First-principles data

crystal; symmetry; case; experiment; functional; remark; top zone-centre optical mode [cm-1]
TiCoBi; F-43m; -; -; PET-OMAD-S (machine-learned potential); without LO-TO splitting; 235
Pb3CdSSe3; No. 8; -; -; HSE06; without LO-TO splitting; 197
2H-silicon carbide; No. 186; applied [11-20]–[1-100] shear of +2.25%; unstrained SiC (3-layer polytype, F-43m): highest zone-centre phonon 795 cm⁻¹ (Raman); r²SCAN; without LO-TO splitting; 847
hafnium disulfide; No. 12; -; HfS2 (P-3m1): highest zone-centre phonon 338 cm⁻¹ (Raman at room temperature); r²SCAN; without LO-TO splitting; 408